Calculated properties

crystal & symmetry & functional & remark & volume per atom [Å^3/atom] & measured \\
\hline
V3W5 & P4/mmm & DFT (PBEsol) & - & 14.6 & - \\
ErPdAsP & #129 & MACE-MPA-0 (machine-learned potential) & - & 18.6 & - \\
MgZn$_{4}$S$_{3}$Te$_{2}$ & #160 & HSE06 hybrid DFT & - & 24.1 & - \\
MnFeCo20Ni2 & Amm2 & DFT (PBEsol) & doubtful & 10.4 & - \\
CaMgY2 & P4/mmm & r2SCAN+SOC & - & 32.8 & - \\
orthorhombic CsPbCl$_{3}$ & #62 & PET-MAD-S 1.6 (machine-learned potential) & - & 33.8 & CsPbCl3 (Pm-3m): volume 35.22 Å³/atom (diffraction) \\
Ca$_{2}$In$_{2}$S$_{5}$ & #164 & rVV10 & - & 25.6 & - \\
NbRu$_{2}$Zn & #71 & PET-OMAD-S (machine-learned potential) & - & 14.2 & - \\
CoIn$_{8}$ & #189 & DFT (PBEsol) & - & 22.8 & - \\
TiAlCl6 & R-3 & r2SCAN meta-GGA & - & 21.4 & - \\
TaS$_{2}$ & #136 & HISS & - & 19.9 & TaS2 (Fmm2): volume 35.06 Å³/atom (diffraction) \\
IrRh$_{3}$ & #47 & SevenNet-0 (machine-learned potential) & - & 14.3 & - \\
Pd4Au2Cu5 & C2/m & PET-OMat-S (machine-learned potential) & - & 14.3 & - \\
TiNb$_{3}$C$_{3}$ & #160 & MACE-MPA-0 (machine-learned potential) & - & 12.3 & - \\
TlAgAlF5 & Imm2 & vdW-DF3-opt1 & - & 17.0 & - \\
ZnS & #21 & rVV10 & - & 18.5 & ZnS (16-layer polytype, P63mc): volume 19.78 Å³/atom (diffraction) \\
NbMo$_{2}$Pt$_{2}$Si$_{6}$ & #8 & r2SCAN meta-GGA & - & 14.4 & - \\
CsMgTlF$_{4}$ & #107 & HSE06 hybrid DFT & - & 18.2 & - \\
LiCoO2 & P6_3/mmc, No. 194 & DFT (PBEsol) & - & 8.1 & LiCoO2 (R-3m): volume 8.04 Å³/atom (298 K, diffraction) \\
12H-CdI$_{2}$ & #164 & rev-vdW-DF2 & - & 36.0 & CdI2 (P3m1): volume 35.47 Å³/atom (diffraction) \\
Cs$_{3}$HSe$_{2}$O$_{8}$ phase III & - & r2SCAN meta-GGA & - & 19.5 & Cs3HSe2O8 (P21/m): volume 18.91 Å³/atom (diffraction) \\
Zr$_{2}$Si & #189 & r2SCAN meta-GGA & - & 19.8 & Zr2Si (I4/mcm): volume 19.29 Å³/atom (diffraction) \\
epsilon-W$_{2}$C & - & MACE-MPA-0 (machine-learned potential) & - & 12.7 & - \\
Sr2LaAg6 & P6/mmm & SevenNet-0 (machine-learned potential) & - & 26.4 & - \\
Mg3PdAl3Ge2 & P-62m & vdW-DF3-opt2 & - & 17.6 & - \\
Rb$_{2}$CdSnCl$_{6}$ & #148 & rVV10 & - & 30.4 & - \\
Mg$_{3}$Ga & #187 & r2SCAN meta-GGA & - & 20.9 & - \\
TaSnPt$_{2}$Se$_{8}$ & #6 & rVV10 & - & 24.2 & - \\
Ir$_{2}$PtNiAl$_{4}$ & #99 & DFT (PBEsol) & - & 13.2 & - \\
CaMgS$_{2}$ & #63 & HSE06 hybrid DFT & - & 22.3 & - \\
Hf$_{3}$CoNi$_{2}$Al$_{3}$ & #189 & SevenNet-0 (machine-learned potential) & - & 15.6 & - \\
ZrPtZnIn & #216 & DFT (PBEsol) & - & 17.5 & - \\